{"formula": "trigonal In₂GaSb₃", "sg": "P3m1, no. 156", "xc": "PBE+D4", "remark": "doubtful", "DOS within ~0.2 eV of EF [states/eV per atom]": 0.033}
{"formula": "tetragonal BaSrH₄", "sg": "P4/mmm, no. 123", "xc": "TPSS", "cell volume per atom [Å³ per atom]": 19}
{"formula": "tetragonal HoOs₂Sn₂", "sg": "I4/mmm, no. 139", "xc": "GGA-PBEsol", "formation energy [eV per atom]": 0.1}
{"formula": "monoclinic PtPdTe₂Se₂", "sg": "Pm, no. 6", "case": "at 1.5 GPa", "xc": "r²SCAN", "DOS within ~0.2 eV of EF [states/eV per atom]": 0.387}
{"formula": "MgSO4", "sg": "Cmcm", "case": "+2.4% uniaxial strain along [010]", "xc": "GGA-PBEsol", "strain energy [meV atom⁻¹]": 1.954, "σ (uniaxial, tension positive) [GPa]": 2.777}
{"formula": "Cu3Au-type PtNi₃", "xc": "GGA-PBE", "mass density [g/cc]": 12.63, "mean nearest-neighbor separation [Å]": 2.584, "a-axis lattice constant [Å]": 3.654, "mean bond length between the Ni site and its 12 nearest neighbours [Å]": 2.584, "observed": "a = 3.646 Å (295 K)"}
{"formula": "fergusonite YNbO₄", "sg": "C2/c, no. 15", "xc": "GGA-PBE", "cell volume per atom [Å³ per atom]": 13, "observed": "volume 12.36 Å³/atom (diffraction)"}
{"formula": "Ga3As2Sb", "sg": "Imm2", "xc": "LDA (VWN)", "calculated band gap Eg [eV]": 0.0}
{"formula": "orthorhombic MnSe", "sg": "Cmc2₁, no. 36", "xc": "WC", "remark": "doubtful", "me* [m_e]": 1.69}
{"formula": "cubic Al₄SbAs₃", "sg": "P4̄3m, no. 215", "xc": "GGA-PBE", "a-axis lattice constant [Å]": 5.858, "mass density [g/cc]": 3.754, "mean nearest-neighbor separation [Å]": 2.523, "minimum first-shell distance around As [Å]": 2.508, "longest As–X distance (X = first-shell neighbor) [Å]": 2.508}
{"formula": "tetragonal Mn₂Sb", "sg": "P4/nmm, no. 129", "case": "spins alternating (100) planes", "xc": "GGA-PBEsol", "DOS within ~0.2 eV of EF [states/eV per atom]": 1.118}
{"formula": "orthorhombic Zn₂Hg₂S₃Se", "sg": "Pmm2, no. 25", "case": "+1.6% uniaxial strain along [100]", "xc": "GGA-PBE", "cell volume per atom [Å³ per atom]": 24}
{"formula": "GaAl2P3", "sg": "I-4m2", "xc": "LDA (VWN)", "remark": "doubtful", "me* [m_e]": 0.33}
{"formula": "HfSnS₂Se₂", "case": "atomically thin sheet, +1.5% uniaxial strain along a shortest lattice vector", "xc": "r²SCAN", "remark": "doubtful", "EA [eV]": 6.1}
{"formula": "hcp Ti", "case": "+1.5% uniaxial strain along [0001]", "xc": "EAM (force field)", "remark": "without LO-TO splitting", "maximum zone-center phonon frequency (no LO-TO splitting) [1/cm]": 303}
{"formula": "trigonal CdHgZnSe₃", "sg": "P3m1, no. 156", "xc": "r²SCAN", "cell volume per atom [Å³ per atom]": 27}
{"formula": "monoclinic As₂Te₃", "sg": "C2/m, no. 12", "case": "+1.6% uniaxial strain along [100]", "xc": "PET-OMat-S+D3(BJ) (machine-learned potential)", "cell volume per atom [Å³ per atom]": 28, "observed": "unstrained As2Te3 (C2/m): volume 28.35 Å³/atom (300 K, diffraction)"}
{"formula": "orthorhombic SnSiO₄", "sg": "Pnc2, no. 30", "xc": "SevenNet-0 (machine-learned potential)", "remark": "doubtful: it relaxed to a cell whose proportions differ from the given one's by over 8%", "formation energy [eV per atom]": -2.0}
{"formula": "B1 HfC", "xc": "GGA-PBEsol", "DOS within ~0.2 eV of EF [states/eV per atom]": 0.144, "Hill-averaged shear modulus GH [GPa]": 193.9, "Hill Young's modulus EH [GPa]": 464.2, "elastic constant C11 [GPa]": 555.2, "elastic constant C12 [GPa]": 105.8, "elastic constant C44 [GPa]": 175.6, "observed": "shear modulus 179 GPa (ceramic, 298 K, self-bonded sintered compact), Young's modulus 424 GPa (rock salt), C11 500 GPa, C12 114 GPa (B1 NaCl, 298 K), C44 180 GPa"}
{"formula": "monoclinic W₄STe₇", "sg": "Pm, no. 6", "xc": "rVV10", "calculated lowest direct bandgap [eV]": 0.692}
{"formula": "rhombohedral ZrSiO₄", "sg": "R3̄m, no. 166", "xc": "LDA", "calculated band gap Eg [eV]": 1.4, "observed": "ZrSiO4 (body-centred tetragonal, I41/amd): band gap 6.5 eV (approximate experimental value)"}
{"formula": "trigonal SnO₂", "sg": "P3₁21, no. 152", "xc": "GGA-PBEsol", "a-axis lattice constant [Å]": 5.227, "cell parameter along the c axis [Å]": 6.258, "mass density [g/cc]": 5.071, "mean nearest-neighbor separation [Å]": 1.957, "observed": "SnO2 (phase not stated): density 6950 kg/m³ (tetragonal)"}
{"formula": "rhombohedral PtNiO₂", "sg": "R3̄m, no. 166", "xc": "GGA-PBEsol", "remark": "not the ground state", "magnetization M [μB per atom]": 0.3}
{"formula": "orthorhombic LaFeSb₃", "sg": "Pbcm, no. 57", "xc": "GGA-PBE", "formation energy [eV per atom]": -0.5}